First-principles data

CrTe2 in Pa-3 by r²SCAN (remark: doubtful) => lowest optical phonon at the zone centre (negative if imaginary) 35.33 cm⁻¹
SnGeS₄ in Pc by r2SCAN+D3(BJ)-ATM => static dielectric constant 9
CdI2-type SiS2 in P-3m1, +1.5% biaxial strain in the (0001) plane by HSE06+D3 => volume 19 Å³ per atom [lab value: unstrained SiS2 (I-42d): volume 21.34 Å³/atom (diffraction)]
Na2CdGeSe4 in I-42m by PBEsol+D3 => hole mass (harmonic mean over directions) 0.930 m_e
TaVCrRu in P4mm by optB88-vdW => density of states within about 0.2 eV of the Fermi level 0.466 states/eV per atom, mean Fermi velocity 3.425 10⁵ m/s
LiIrS₂ in P3̄m1 by mBEEF => hole mass (harmonic mean over directions) 0.745 m_e
ZnP2 in P-3m1, on the lattice of HgP2 by LDA => calculated band gap 0.0 eV [lab value: unstrained ZnP2 (P41212): band gap 2.21 eV (optical spectra)]
In₅PSb₄ in R3m by GGA-PBEsol (remark: without LO-TO splitting) => highest zone-center phonon frequency 291 cm⁻¹
ScSnTe in P4/nmm, at a pressure of 1 GPa by r2SCAN-L => density of states within about 0.2 eV of the Fermi level 0.489 states/eV per atom
CaCuPN in P4/nmm by LDA => calculated band gap 0.0 eV
CrFeCoSi in F4̄3m by BEEF-vdW (remark: without LO-TO splitting) => highest zone-center phonon frequency 328 cm⁻¹
Ta₃Nb₃As₃Sb₂P in C2, -0.75% (001) biaxial strain by PET-MAD-S 1.6+D3(BJ) (machine-learned potential) (remark: without LO-TO splitting) => highest zone-center phonon frequency 352 cm⁻¹
Ni5PtCu4Ga2 in C2/m by GGA-PBEsol => bulk modulus 197 GPa
RbBiSeTe in R3m by GGA-PBEsol => formation energy -0.7 eV per atom
rock-salt GaTe in Fm3̄m, strained +4.5% in shear between [001] and [110] by r²SCAN => lowest optical phonon at the zone centre (negative if imaginary) 60.74 cm⁻¹
Pt₂Se₃Te in P3m1, +2% [11̄00] uniaxial strain by r2SCAN+rVV10 => density of states within about 0.2 eV of the Fermi level 0.271 states/eV per atom
Fe₂InB₂ in Cmmm by HSE (remark: not the ground state) => net magnetic moment 0.7 μB per atom
Sr₂SiO₄ in I4/mmm by AM05 => mean electronic relative permittivity 3.817, long-wavelength refractive index (mean over directions) 1.954, birefringence (extraordinary less ordinary index) -0.015 [lab value: Sr2SiO4 (phase not stated): refractive index 1.756 (at 589 nm, greatest principal value)]
Bi₂PbSnO₆ in R3̄ by r²SCAN => formation energy -1.4 eV per atom
L10 VPt, +2% [001] uniaxial strain by r²SCAN => lowest optical phonon at the zone centre (negative if imaginary) 163.5 cm⁻¹
Zr₂Ta₂CN in P2/m by HSEsol => density of states within about 0.2 eV of the Fermi level 0.351 states/eV per atom
Ce2O2S in P-3m1 by HSE (remark: doubtful) => calculated band gap 2.3 eV
cubic BAs in F4̄3m, at a pressure of 3 GPa by AM05 (remark: without LO-TO splitting) => highest zone-center phonon frequency 708 cm⁻¹ [lab value: BAs (zinc blende, F-43m) at ambient pressure: highest zone-centre phonon 698 cm⁻¹ (single crystal, 294 K, Raman spectroscopy)]
GdHAt₂ in P6₃/mmc by rVV10 => density 8.198 g/cm³, mean distance to the nearest neighbour 2.828 Å, lattice constant a 4.121 Å, lattice constant c 15.93 Å, mean distance from the Gd site to its 3 nearest neighbours 2.379 Å
CdZnSn₂As₄ in I4̄, at a pressure of 4.5 GPa by r²SCAN => volume 25 Å³ per atom
Ir₅RhSi₄ in C2/m, +3.6% (001) biaxial strain by PET-OMat-S (machine-learned potential) => energy relative to the unstrained cell 54.84 meV/atom, mean in-plane stress, positive in tension 15.74 GPa
Zn₃HgSSe₂Te in Pmm2 by Stillinger-Weber (force field) => bulk modulus 72 GPa
BaNbP₂O₈ in C2/m, +2.25% uniaxial deformation along [100], cell otherwise fixed by GGA-PBEsol => energy relative to the unstrained cell 1.626 meV/atom, uniaxial stress, positive in tension 1.393 GPa
ZrNb₃Ti₄Ge₄ in Amm2 by HISS => density of states within about 0.4 eV of the Fermi level 0.480 states/eV per atom
Mo6SnPt in Pm-3 by optB88-vdW => bulk modulus 236 GPa
Ba4P2O in Cmce, -1% biaxial strain in the (001) plane by GGA-PBEsol (remark: doubtful) => mean electronic relative permittivity 8.558, long-wavelength refractive index (mean over directions) 2.925
KNa₂TlCl₄ in P2/m by SCAN => hole mass (harmonic mean over directions) 1.465 m_e